K2NaGaP2 (Ibam): theory against experiment

Density: lab: 2.521 g/cm³ (orthorhombic, X-ray density) | calculated: r2SCAN meta-GGA 2.54 g/cm³; vdW-DF3-opt2 2.58 g/cm³; rev-vdW-DF2 2.56 g/cm³; HSE06 hybrid DFT 2.52 g/cm³; r2SCAN+rVV10 2.59 g/cm³; GGA-PBE 2.47 g/cm³
Volume: lab: 25.56 Å³/atom (diffraction) | calculated: rev-vdW-DF2 25.21 Å³/atom; HSE06 hybrid DFT 25.55 Å³/atom; vdW-DF3-opt2 24.96 Å³/atom; PET-OMAD-S (machine-learned potential) 25.01 Å³/atom; PBE+D4 25.27 Å³/atom; GGA-PBE 26.08 Å³/atom; r2SCAN meta-GGA 25.36 Å³/atom; r2SCAN+rVV10 24.9 Å³/atom